Simulation summary

K3MoP2O8 (P-3m1) was studied in r2SCAN+U, where its distance to the next valence band of its spin equals 0.20 eV. NbTl2Na3Se6 (C2/m) was studied in r2SCAN+rVV10, where its states at the Fermi level per eV per atom of its element (Tl 6s) equals 0.16, its states at the Fermi level per eV per atom of its element (Tl 6p) equals 0.025, its states at the Fermi level per eV per atom of its element (Nb 4d) equals 0.49 and its states at the Fermi level per eV per atom of its element (Se 4p) equals 0.12. Within r2SCAN+rVV10, Mn3RhTe8 (R-3m) is found to have a site moments (Mn) of 3.53 μB and a site moments (Rh) of -0.07 μB. TiZn2 (Fd-3m) was studied in DFT-r2SCAN, where its volume equals 14.8 Å³ per atom. When TiZn2 (P63/mmc) is measured, the volume is 15.19 Å³/atom (diffraction). CsRb2MgCl5 (Immm) was studied in r2SCAN+rVV10, where its electron mass (along c) equals 0.44 m_e, its electron mass (along a) equals 0.46 m_e and its electron mass (along b) equals 0.50 m_e. C10H8Cl2O3 (Cc) was studied in r2SCAN+rVV10, where its electron mass (along b) equals 2.9 m_e and its electron mass (along c) equals 13 m_e. Mn5VTi4 (P4/mmm) was studied in DFT-r2SCAN, where its bulk modulus equals 88 GPa. Zr2HfSi2 (P4/mbm) was studied in DFT-r2SCAN, where its resistivity times mean free path along worst axis equals 17.7 ×10⁻¹⁶ Ω m². Mn4YBaP4 (P4/mmm) was studied in DFT-r2SCAN, where its nearest neighbours (Mn–P) equals 2.38 Å, its nearest neighbours (Y–P) equals 3.08 Å and its nearest neighbours (Ba–P) equals 3.38 Å. Within DFT-r2SCAN, In4Mg3Sc (I4/mmm) is found to have an electrons per atom (filled shells, Sc 3d) of 2.0, a band centre from the Fermi level (filled shells, Sc 3d) of -1.67 eV, an electrons per atom (filled shells, In 5s) of 1.3, a band centre from the Fermi level (filled shells, In 5s) of -5.71 eV, an electrons per atom (filled shells, In 5p) of 2.7 and a band centre from the Fermi level (filled shells, In 5p) of -2.97 eV. Within DFT-r2SCAN, Zr2ON2 (P1) is found to have a formation energy of -2.34 eV per atom. Within DFT-r2SCAN, La4O4Se3 (Amm2) is found to have a nearest neighbours (La–O) of 2.35 Å and a nearest neighbours (Se–Se) of 2.49 Å. Within r2SCAN+U, NpSrNa2Br8 (P2/m) is found to have an energy above hull of 36 meV/atom and a density of 4.00 g/cm³. C15H13NO2 (P-1) was studied in r2SCAN+rVV10, where its volume equals 8.9 Å³ per atom. Within DFT-r2SCAN, In8Ag4La (I4/mmm) is found to have a resistivity times mean free path along worst axis of 19.1 ×10⁻¹⁶ Ω m². Li4ErTm3Te8 (R-3m) was studied in r2SCAN+rVV10, where its formation energy equals -1.50 eV per atom. Within DFT-r2SCAN, Al12NiCr (Amm2) is found to have a volume of 15.1 Å³ per atom. Within DFT-r2SCAN, Ag5F6 (C2/m) is found to have a density of 6.53 g/cm³. Within DFT-r2SCAN, CaLa2N2 (Immm) is found to have an interband ε2 (0.5 eV) of 11, an interband ε2 (0.75 eV) of 7.9, an interband ε2 (1 eV) of 7.1, an interband ε2 (1.25 eV) of 5.9, an interband ε2 (1.5 eV) of 5.8 and an interband ε2 (2 eV) of 3.5. PuCu2Cl8 (P-1) was studied in r2SCAN+rVV10, where its hole mass within layers equals 4.7 m_e, its hole density of states mass equals 4.2 m_e, its effective density of valence states at 300 K equals 2.2e+20 per cm³, its distance to the next valence band of its spin equals 0.06 eV and its distance to the valence top of the other spin equals 0.17 eV. Within DFT-r2SCAN, ZnTiSc2O (P4/mmm) is found to have a unscreened plasma energy of free electrons of 1.96 eV, a least unscreened plasma energy over polarisations of 1.90 eV, a lowest plasmon of 8.35 eV, a sunlight absorbed by an opaque piece of 48 %, a daylight through a 10 nm film of 25 % and a width of hyperbolic range of 0.00 eV. HgBaRb2Cl6 (P2_1/c) was studied in r2SCAN+rVV10, where its mean Bader charge (Rb) equals 0.87 e, its mean Bader charge (Ba) equals 1.59 e, its mean Bader charge (Hg) equals 0.98 e and its mean Bader charge (Cl) equals -0.72 e. CeCdAs2O8 (I-4m2) was studied in DFT-HSE06, where its calculated band gap equals 3.36 eV. Within DFT-r2SCAN, SnAlV4 (P4/mmm) is found to have a field gradient Vzz (Al) of -2.29 ×10²¹ V/m², a field gradient's asymmetry (Al) of 0.00, a quadrupole coupling size (Al) of 8.11 MHz, a highest NQR line (Al) of 2.43 MHz, a field gradient Vzz (Sn) of -12.4 ×10²¹ V/m² and a field gradient's asymmetry (Sn) of 0.00.